First-principles data

PbCu<sub>2</sub>S<sub>2</sub> (space group I4/mmm, tetragonal)
functional: r2SCAN
c<sub>11</sub>: 136.2 GPa
c<sub>12</sub>: 41.11 GPa
c<sub>13</sub>: 57.56 GPa
c<sub>33</sub>: 122.8 GPa
c<sub>44</sub>: 16.21 GPa

Cd3F2Br2Cl2 (space group Fmmm), +1% uniaxial strain along [001]
functional: PBE
remark: doubtful
harmonic average of the effective mass of holes over crystal directions: 2.857 m_e

Ga<sub>2</sub>AlN<sub>3</sub> (space group I-4m2, tetragonal), +3% [100]/[001] shear strain
functional: HSE06@PBE
computed band gap: 3.7 eV
measured: Ga2AlN3 (alloy, P63mc): band gap 4.09 eV (film, photoluminescence peak)

MgCd<sub>3</sub>Te<sub>4</sub> (space group Cm, monoclinic), biaxially strained by +2.4% in the (010) plane, cell otherwise fixed
functional: LDA
strain energy per atom: 10.99 meV per atom
mean biaxial stress (tension positive): 2.085 GPa

InAlSbAs (space group Pmm2, orthorhombic)
functional: r2SCAN+D3(BJ)
volume per atom: 28 Å³ per atom

MoCuAl (space group Imma), at 12 GPa
functional: PBE
DOS near E<sub>F</sub> (about ±0.2 eV): 0.720 states/eV per atom

hcp Ru (space group P63/mmc)
functional: r2SCAN+rVV10
DOS near E<sub>F</sub> (about ±0.2 eV): 0.770 states/eV per atom

Hg<sub>2</sub>SSe (space group P3m1, trigonal), biaxially strained by +2.4% in the (0001) plane, cell otherwise fixed
functional: Stillinger-Weber (force field)
lowest zone-center optical phonon frequency (negative if imaginary): 49.78 cm-1